{"compound": "SbScZr₂", "space_group": "I4̄, No. 82", "system": "(110) surface plane", "method": "r²SCAN", "work function [eV]": 3.25}
{"compound": "Pb₈RhSn₇Te₁₆", "space_group": "P1, No. 1", "method": "r2SCAN+rVV10", "magnetic moment [μB per atom]": 0.00}
{"compound": "AlGe₃Sr₂", "space_group": "Pnma, No. 62", "method": "r2SCAN+rVV10", "elongation of the equilibrium shape": 1.04, "flatness of the equilibrium shape": 1.112, "share of the equilibrium shape on its main form of face [%]": 23, "mean surface energy of the equilibrium shape [J/m²]": 0.85, "formation energy of a 5 nm particle [eV per atom]": -0.427, "sphericity of the equilibrium shape": 0.96}
{"compound": "Nb54P", "space_group": "P4/mmm", "system": "no spin", "method": "r²SCAN", "formation energy [eV per atom]": -0.01}
{"compound": "CrCuP₂S₆", "space_group": "C2, No. 5", "method": "HSE", "calculated least direct gap [eV]": 1.91}
{"compound": "O₃Sn₂", "space_group": "R3̄, No. 148", "method": "optB86b-vdW", "magnetic moment [μB per atom]": 0.00}
{"compound": "MgRu₅Sc₆", "space_group": "Immm, No. 71", "method": "r²SCAN", "mean energy of a set of vacancies [eV]": 1.12}
{"compound": "Co₇Fe₃", "space_group": "C2/m, No. 12", "method": "r²SCAN", "root-mean-square Fermi velocity [10⁵ m/s]": 5.58, "plasma frequency along a [eV]": 7.03, "plasma frequency along b [eV]": 7.05, "plasma frequency along c [eV]": 7.28}
{"compound": "Co₃GaNb₂", "space_group": "P6₃/mmc, No. 194", "system": "(101̄2) surface plane", "method": "r²SCAN", "surface energy [J/m²]": 2.54}
{"compound": "BiNa₂Rb", "space_group": "Pmmn, No. 59", "system": "interstitial Cd atom", "method": "a hydrogen-like model (on r2SCAN+rVV10's band mass)", "remark": "a hydrogen-like estimate", "defect's deepest level, from the nearer band edge [eV]": 0.04}
{"compound": "BEr₂Pd₂Pt₄", "space_group": "P4/mmm, No. 123", "method": "r²SCAN", "bulk modulus [GPa]": 176}
{"compound": "O₂SrZn", "space_group": "Pnma, No. 62", "method": "a hybrid's calculation of manganese's light (HSE06 ΔSCF on r2SCAN+U's structure, scaled to measurement)", "energy of Mn²⁺'s emission [eV]": 2.143}
{"compound": "CdCuSm", "space_group": "P6̄2m, No. 189", "method": "r²SCAN", "shear modulus [GPa]": 28, "Young's modulus [GPa]": 75}
{"compound": "orthorhombic GeS2", "space_group": "Fdd2", "system": "interstitial Mg", "method": "the study of a defect (r2SCAN, against HSE06's band edges)", "defect's formation energy in mid-gap, under the growth that favours it [eV]": 1.66, "interstitial's formation energy in mid-gap, from its element [eV]": -1.23}
{"compound": "MoO₂Sc", "space_group": "P2/c, No. 13", "method": "r2SCAN+rVV10", "formation energy [eV per atom]": -2.41}
{"compound": "Ag2CdSnSeS3", "space_group": "Cm", "method": "the study of doping limits (r2SCAN, against HSE06's band edges)", "n-type doping limit below the conduction-band bottom [eV]": -0.007, "p-type doping limit above the valence-band top [eV]": 0.35}
{"compound": "Br₅Rb₂Sb", "space_group": "I4mm, No. 107", "system": "neutral Br vacancy defect, Br-rich growth conditions", "method": "r2SCAN+rVV10", "formation energy [eV]": 1.60}
{"compound": "Ba₃P₆Si₄", "space_group": "P2₁/m, No. 11", "method": "DD-RSH-CAM with spin-orbit coupling", "calculated excess of the least direct gap over the band gap by DD-RSH-CAM [eV]": 0.00}
{"compound": "BiOS", "space_group": "I4/mmm, No. 139", "system": "(107) surface plane", "method": "r2SCAN+rVV10", "remark": "may be polar", "surface energy [J/m²]": 0.69}
{"compound": "SeTa", "space_group": "P6̄m2, No. 187", "system": "(101̄1) surface plane", "method": "RPBE", "adsorption energy of CO by RPBE [eV]": -2.109}
{"compound": "Cu₃MnP₁₂Si₈", "space_group": "P1, No. 1", "method": "HSEsol", "formation energy [eV per atom]": -0.25}
{"compound": "SbSc₃Te₂", "space_group": "Immm, No. 71", "system": "(103) surface plane", "method": "RPA, on RPBE's structures", "adsorption energy of OH in the RPA [eV]": -1.47}
{"compound": "Ba₇NaO₃₂Sr₈", "space_group": "P1, No. 1", "method": "r2SCAN0", "formation energy [eV per atom]": -1.96}
{"compound": "Al₃As₂CuSe₂", "space_group": "P4̄m2, No. 115", "method": "r2SCAN+rVV10", "elongation of the equilibrium shape": 1, "sphericity of the equilibrium shape": 0.85}
{"compound": "CrO₆Sr₂Zr", "space_group": "I4/m, No. 87", "method": "HSE", "calculated band gap [eV]": 2.15}
{"compound": "Mg2Cu3Si", "space_group": "P63/mmc", "system": "(10-12) surface", "method": "r²SCAN", "remark": "on (10−12), N next to Mg, H to Cu", "barrier to splitting adsorbed NH3 in r2SCAN [eV]": 1.22, "barrier to splitting gaseous NH3 in r2SCAN [eV]": 0.16, "transition-state energy for splitting NH3 in r2SCAN [eV]": 0.161}
{"compound": "AlSiW", "space_group": "P3₂12, No. 153", "system": "(101̄1) surface plane", "method": "r²SCAN", "surface energy [J/m²]": 2.29}
{"compound": "Mg₃MnNi₈", "space_group": "R3m, No. 160", "method": "r²SCAN", "bulk modulus [GPa]": 143}
{"compound": "Co₈Ga₃Mn₄Si", "space_group": "R3̄m, No. 166", "method": "r²SCAN", "bulk modulus [GPa]": 205}
{"compound": "Ba3InN", "space_group": "P4/mbm", "method": "r²SCAN", "magnetic moment [μB per atom]": 0.00}
{"compound": "As₂BaCa₂O₈", "space_group": "R3̄, No. 148", "method": "r²SCAN", "magnetic moment [μB per atom]": 0.00}
{"compound": "Br₂ClGd", "space_group": "C2/m, No. 12", "method": "r2SCAN+rVV10", "density [g/cm³]": 4.27, "energy above competing phases [meV/atom]": 44, "cohesive energy [eV/atom]": 4.41}